fluorite-type CoSi2 (Fm-3m), +2.25% shear strain between [110] and [001] by r2SCAN => minimum optical phonon frequency ω_min at the Γ point (imaginary modes negative) 333.4 cm-1
BaTaNbO6 (Cm) by MACE-MPA-0 (machine-learned potential) => vt (polycrystal) 2.617 km/s, Debye temperature from elastic constants 343.0 K
Na2YKI5Br (P1) by HSE06 => minimum optical phonon frequency ω_min at the Γ point (imaginary modes negative) 32.78 cm-1
TaNbAsP (Pmm2) by r2SCAN => average volume per atom 16.7 Å³/atom
gamma-TiCu (P4/nmm), (110) plane strained biaxially by +1.5% by optB88-vdW => average volume per atom 14.5 Å³/atom [measured: unstrained TiCu (P4/nmm): volume = 14.22 Å³/atom (diffraction)]
PbTi2O5 (Pmmn) by PET-MAD-S 1.6 (machine-learned potential) => G_Hill 35.77 GPa, E_Hill 87.94 GPa, Poisson's ratio νH in the Hill approximation 0.229, longitudinal sound velocity vl (polycrystalline) 4.130 km/s, vt (polycrystal) 2.447 km/s, Debye temperature from elastic constants 340.5 K
CuSn (P6/mmm) by r2SCAN => average volume per atom 19.1 Å³/atom [measured: CuSn (P63/mmc): volume = 19.33 Å³/atom (diffraction)]
Bi3SbO2Te4 (Cm) by PBEsol => K0 35 GPa
NbAl2 (Pmmn) by r2SCAN+rVV10 => average volume per atom 16.9 Å³/atom
Mg4AlSn (P4/mmm) by PET-OMAD-S (machine-learned potential) => minimum optical phonon frequency ω_min at the Γ point (imaginary modes negative) 82.36 cm-1
NiCu2 (I4/mmm), on the lattice of PdCu2 by HSE06 => density of states N(E) averaged over approximately EF ± 0.2 eV 0.263 states/eV per atom, mean Fermi velocity ⟨vF⟩ 8.329 10⁵ m/s
Ti2PtPdGa2 (P-6m2) by TM => formation energy -0.77 eV atom⁻¹
Ba2IrCu (R3m) by HSE06 => density of states N(E) averaged over approximately EF ± 0.2 eV 0.343 states/eV per atom, mean Fermi velocity ⟨vF⟩ 3.664 10⁵ m/s
Ag2O3 (silver(III) oxide) (Fdd2), -3% (100) biaxial strain, out-of-plane dimension fixed by r2SCAN => strain energy 17.52 meV/atom, average in-plane stress (tensile positive) -8.046 GPa
Rb2CaCl4 (I4/mmm) by rSCAN => computed min. direct gap 5.644 eV
ScPd4Au (F-43m) by HSE06 => density of states N(E) averaged over approximately EF ± 0.2 eV 0.431 states/eV per atom